PET-OMat-S (machine-learned potential) run on BaTi2HfO6 in R3 finished: Hill-averaged shear modulus G_H = 53.10 GPa, Young's modulus E in the Hill approximation = 141.4 GPa, elastic stiffness c11 = 249.1 GPa, elastic stiffness c12 = 111.6 GPa, elastic stiffness c13 = 91.53 GPa, elastic stiffness c33 = 190.1 GPa
SevenNet-l3i5 (machine-learned potential) run on MnCoPd₃Cu₃ in No. 115 finished: formation enthalpy = -0.08 eV/atom
PBE+U run on Na₂NiVO₄ in No. 74 finished: mean atomic volume = 10.6 A^3/atom
PBEsol+U run on CrTaO4 in Cmmm, -3% biaxial strain in the (001) plane, other dimensions held finished: largest local spin magnetic moment μ_spin = 2.685 μ_B
GW (G0W0@PBE) run on In₃P₂As in No. 156 finished: calculated band gap = 0.66 eV
DFT (PBE) run on B2 RhAl in Pm-3m finished: density of states N(E) averaged over approximately E_F ± 0.2 eV = 0.278 states/eV per atom
r2SCAN meta-GGA run on Mo₃Ru₃P₂ in No. 6, at 6 GPa finished: density of states N(E) averaged over approximately E_F ± 0.2 eV = 0.691 states/eV per atom
EAM (force field) run on WMo₂ in No. 69, +2% uniaxial strain along [010] finished: E(ε) − E(0) = 6.653 meV atom⁻¹, uniaxial tensile stress (negative in compression) = 6.784 GPa
DFT (PBEsol) run on rock-salt LaS in Fm-3m finished: density ρ = 5.801 g/cc, mean NN distance = 2.903 Å, length of lattice vector a = 5.806 Å, ⟨d_NN⟩ (S site, 6-fold coordination) = 2.903 Å; vs experiment: density = 5.61 g/cm³ (cubic, 298 K), a = 5.854 Å (cubic)
GW (G0W0@PBEsol) run on GeSiO₄ in No. 65 finished: calculated band gap = 5.73 eV
bond-order (force field) run on Cd2SeTe in P-4m2 finished: mean atomic volume = 30.6 A^3/atom
DFT (PBEsol) run on In3Al3N5P in P3m1, +2.4% biaxial strain in the (0001) plane (remark: doubtful) finished: E(ε) − E(0) = 5.531 meV atom⁻¹
PET-OMat-S (machine-learned potential) run on MnPd₄ in No. 139 (remark: without LO-TO splitting) finished: highest Γ-point phonon frequency = 243 cm⁻¹
DFT (PBEsol) run on rock-salt indium nitride in No. 225 finished: mean atomic volume = 12.5 A^3/atom; vs experiment: InN (P63mc): volume = 15.39 Å³/atom (diffraction)
DFT (PBEsol) run on MgGeCS in No. 25 finished: calculated E_g (direct) = 0.583 eV
DFT (PBEsol) run on Cr2Te3 in R-3, +1.2% uniaxial strain along [0001] (remark: doubtful) finished: density of states N(E) averaged over approximately E_F ± 0.2 eV = 0.302 states/eV per atom, degree of spin polarisation around E_F = 47.74 %
PET-OMat-S (machine-learned potential) run on MnNi2Sb in P4/mmm, P4/mmm order with 67% unlike pairs finished: mean atomic volume = 13.6 A^3/atom; vs experiment: MnNi2Sb (Fm-3m): volume = 13.50 Å³/atom (diffraction)
DFT (PBE) run on CsAuF₂ in No. 166 finished: density ρ = 7.280 g/cc, mean NN distance = 2.692 Å, length of lattice vector a = 4.116 Å, cell parameter along the c axis = 17.16 Å, ⟨d_NN⟩ (Au site, 6-fold coordination) = 2.589 Å
rSCAN run on hexagonal diamond silicon, +1.6% uniaxial strain along [0001] finished: CBM effective mass = 0.27 m₀; vs experiment: unstrained Si (phase not stated): electron mass = 0.19 m_e (lowest value of the anisotropic mass)
DFT (PBEsol) run on HfZrGe₂O₈ in No. 119, -4.5% biaxial strain in the (001) plane finished: frequency of the lowest Γ-point optical mode (negative values denote imaginary frequencies) = -86.95 cm⁻¹, ⟨ε_∞⟩ = 4.428, directionally averaged long-wavelength refractive index = 2.104, signed birefringence (n_ε − n_ω) = 0.079
SevenNet-0 (machine-learned potential) run on Mo₂GeSi₃ in No. 38 finished: frequency of the lowest Γ-point optical mode (negative values denote imaginary frequencies) = 90.21 cm⁻¹
GFN1-xTB (tight binding) run on Ti3CN2 in P-3m1 finished: mean atomic volume = 9.4 A^3/atom
PET-OMAD-S (machine-learned potential) run on Hf₂Zr₂CN₃ in No. 44, +2% biaxial strain in the (010) plane, other dimensions held finished: E(ε) − E(0) = 17.06 meV atom⁻¹, average in-plane stress (tensile positive) = 11.01 GPa
DFT (PBEsol) run on Sr₄MoFe₃O₁₂ in No. 123, +3% uniaxial strain along [100] finished: density of states N(E) averaged over approximately E_F ± 0.4 eV = 0.295 states/eV per atom, degree of spin polarisation around E_F = -38.07 %, largest local spin magnetic moment μ_spin = 3.221 μ_B, uniaxial tensile stress (negative in compression) = 6.464 GPa
AM05 run on Ta₃NbNi₈ in No. 156 finished: density of states N(E) averaged over approximately E_F ± 0.4 eV = 1.274 states/eV per atom
PET-OMAD-S (machine-learned potential) run on silicon carbide in No. 186, -0.8% biaxial strain in the (0001) plane finished: E(ε) − E(0) = 2.405 meV atom⁻¹, average in-plane stress (tensile positive) = -4.718 GPa
SevenNet-l3i5+D3(BJ) (machine-learned potential) run on Ba2SrTi3O9 in P4mm finished: mean atomic volume = 12.7 A^3/atom
DFT (PBEsol) run on HfTi3Si3Ge in Pm finished: ⟨d_NN⟩ (Hf site, 12-fold coordination) = 2.926 Å
HSE06+D3(BJ) run on NaLiI6O16 in P-4, at 5 GPa finished: calculated E_g (direct) = 3.991 eV
RPBE run on SrCaTi₂O₆ in No. 225 finished: formation enthalpy = -2.92 eV/atom
HSEsol run on platinum diselenide, atomically thin sheet finished: E_vac − E_VBM = 6.20 eV
mBJ run on rhombohedral lanthanum aluminate, +2% biaxial strain in the (11-20) plane finished: hole effective mass (harmonic mean over directions) = 1.496 m₀